First-principles data

Compound & Symmetry & System & Theory & Result & expt. \\
\hline
AZTS & I-42m, tetragonal & - & HSE06 & theoretical minimum direct band gap 1.35 eV & - \\
caesium hexafluorocobaltate(IV) & Fm-3m, cubic & - & r2SCAN+U & V/N 19.6 Å³ per atom & volume 19.68 Å³/atom (diffraction) \\
RbBa$_2$(N$_3$)$_5$ & P2/c, monoclinic & - & r2SCAN & V/N 16.0 Å³ per atom & - \\
Sr5CdSn3 & P63/mcm & - & r2SCAN & density ρ 4.77 g/cm³; E$_{coh}$ 2.82 eV/atom; DOS at the Fermi level 0.85 per eV per atom & - \\
SrLa$_2$Ga$_2$O$_7$ & I4/mmm, tetragonal & - & PBE0 & ΔH$_f$ -2.76 eV/atom & - \\
niobium dioxide bromide & Ama2, orthorhombic & - & r2SCAN+rVV10 & ΔH$_f$ -2.38 eV/atom & - \\
Sc$_3$Ni$_4$Si$_4$ & Immm, orthorhombic & - & PBE & magnetization M 0.00 μB per atom & - \\
NbV$_2$In & Fm-3m, cubic & - & r2SCAN & V/N 16.9 Å³ per atom & - \\
NaSrBi & P-62m, hexagonal & - & PBE & magnetization M 0.00 μB per atom & - \\
K$_2$RuNbO$_6$ & P4/mmm, tetragonal & transition: Néel & r2SCAN linear response & θ$_{CW}$ (linear response) -710 K; magnon bandwidth from linear-response theory 170 meV; spin-wave speed c from linear-response exchange parameters 74.3 km/s & - \\
H4Si6CO12 & R-3m & - & r2SCAN+rVV10 & ΔH$_f$ -2.41 eV/atom & - \\
NaNiV$_2$O$_6$ & Immm, orthorhombic & - & r2SCAN & density ρ 4.83 g/cm³; E$_{coh}$ 5.38 eV/atom; DOS at the Fermi level 0.201 per eV per atom & - \\
RbMg$_4$Bi$_3$ & P4/mmm, tetragonal & - & PBE & theoretical E$_{gap}$ 0.47 eV & - \\
PtZnGa & P4/nmm & - & r2SCAN & shear modulus G 13.1 GPa; elastic modulus 38 GPa & - \\
Ni2NbAl & Fm-3m & - & r2SCAN & V/N 13.2 Å³ per atom & - \\
CrO2(OH) & P1 & - & HSE06 & theoretical minimum direct band gap 3.07 eV & - \\